Simulation summary

Cr2P in Fm-3m | r²SCAN | net moment 2.06 μB per atom
Ir5Co in C2/m, spins parallel | GGA-PBEsol | net moment 0.14 μB per atom
CdMgGe in F-43m, +0.75% uniaxial strain along [111] | r²SCAN | lattice constant a 6.423 Å | density 5.249 g/cm³ | mean distance to the nearest neighbour 2.777 Å | shortest distance from Cd to its first shell of neighbours 2.777 Å | longest distance from Cd to its first shell of neighbours 2.793 Å | mean transverse strain -0.173 %
Zr2PtNiGe2 in R3m | MACE-MPA-0 (machine-learned potential) | elastic constant C44 59.50 GPa | Poisson's ratio (Hill average) 0.331 | longitudinal speed of sound in a polycrystal 5.284 km/s | transverse speed of sound in a polycrystal 2.654 km/s | elastic Debye temperature 335.0 K
Lu2Pt2O7 in Fd-3m, -3.6% biaxial strain in the (111) plane | r²SCAN | theoretical band gap 1.78 eV
HfZrSi2O8 in Pm, on the lattice of HfZrTi2O8 | HSE | theoretical smallest direct gap 5.184 eV
Pd7Ta in C2/m | EAM (force field) (remark: without LO-TO splitting) | top optical phonon 204 cm⁻¹
AlIrSrO6 in P-31c | SevenNet-0 (machine-learned potential) (remark: without LO-TO splitting) | top optical phonon 659 cm⁻¹
RuIrNi3Al5 in P4mm, +1% biaxial strain in the (001) plane | r²SCAN | lattice constant a 2.971 Å | lattice constant c 14.16 Å | density 8.025 g/cm³ | mean distance to the nearest neighbour 2.517 Å | shortest distance from Ni to its first shell of neighbours 2.490 Å | longest distance from Ni to its first shell of neighbours 2.971 Å
AlNiCo in P3m1 | HSE (remark: doubtful: the cell isn't fully relaxed) | energy of formation -0.11 eV per atom
ZrPd5Ga in P4/mmm | r²SCAN | lattice constant a 4.019 Å | lattice constant c 6.977 Å | density 10.21 g/cm³ | mean distance to the nearest neighbour 2.602 Å | shortest distance from Ga to its first shell of neighbours 2.517 Å | longest distance from Ga to its first shell of neighbours 2.517 Å
NaC9H7O7 in P-1, -1.5% uniaxial strain along [001] | HSE | theoretical band gap 4.38 eV
PrMo2Si2C in P4/mmm, -0.75% biaxial strain in the (001) plane | r²SCAN | strain normal to the (001) plane 0.444 %
HfCs2ClBr5 in I4mm | PET-OMat-S (machine-learned potential) | elastic constant C44 4.28 GPa | Poisson's ratio (Hill average) 0.293 | longitudinal speed of sound in a polycrystal 1.707 km/s | transverse speed of sound in a polycrystal 0.924 km/s | elastic Debye temperature 90.78 K
YBi2S4Cl in C2/m | PET-OMAD-S (machine-learned potential) | shear modulus (Hill average) 28.49 GPa | Young's modulus (Hill average) 72.34 GPa | Poisson's ratio (Hill average) 0.269 | longitudinal speed of sound in a polycrystal 3.905 km/s | transverse speed of sound in a polycrystal 2.194 km/s | elastic Debye temperature 253.7 K
Al8P2As4BiSb in I-42m, on the lattice of Ga8P2As4BiSb | GGA-PBEsol | theoretical band gap 0.74 eV
Ba2FePtO6 in Fm-3m, +0.8% biaxial strain in the (110) plane | PBEsol+SOC | net moment 0.54 μB per atom
Cr8Nb in I4/mmm | PET-OMat-S (machine-learned potential) | lowest optical phonon at the zone centre (negative if imaginary) 150.9 cm⁻¹
GaNiPdSc in F-43m | GGA-PBEsol | elastic constant C44 57.20 GPa | Poisson's ratio (Hill average) 0.381 | longitudinal speed of sound in a polycrystal 4.956 km/s | transverse speed of sound in a polycrystal 2.170 km/s | elastic Debye temperature 299.1 K
Cu3Ti2 in I4/mmm | HSE (remark: doubtful: the k-mesh, or the interpolation on it, may be too coarse) | largest spin moment on one atom 0.594 μB
HfTa2VO8 in C222, at 12 GPa | MACE-MPA-0 (machine-learned potential) | volume 12.4 Å³ per atom
Nb3TaP8 in P1, +3.6% biaxial strain in the (001) plane | GAM (remark: doubtful: it relaxed to a cell whose proportions differ from the given one's by over 8%) | volume 15.5 Å³ per atom
YAgF4 in P4/mmm, on the lattice of AgSbF4 | HSE (remark: doubtful) | hole mass (harmonic mean over directions) 6.989 m_e
Zr4PdPtNi2Si4 in Pm | HSE03 | theoretical band gap 0.83 eV
Fe6Ba2KAs6 in C2/m | GGA-PBE | largest spin moment on one atom 1.720 μB
AgInS2 in P-4m2 | GGA-PBEsol | volume 23.8 Å³ per atom [measured: AgInS2 (R-3m): volume = 19.76 Å³/atom (diffraction)]
Ni2Pd3Fe in Cmmm | SevenNet-0 (machine-learned potential) | volume 13.5 Å³ per atom
5H-VBaO3 | GGA-PBEsol | density of states within about 0.4 eV of the Fermi level 0.362 states/eV per atom
AuKCl4 in P2_1/c | optB88-vdW | theoretical smallest direct gap 1.064 eV
ZrTi2C in P6_3/mmc | GGA-PBEsol | volume 15.1 Å³ per atom
Sn2Si5C in P3m1 | r²SCAN | energy of formation 0.50 eV per atom
Ni3PdGeSi3 in R3 | r2SCAN-L | volume 12.6 Å³ per atom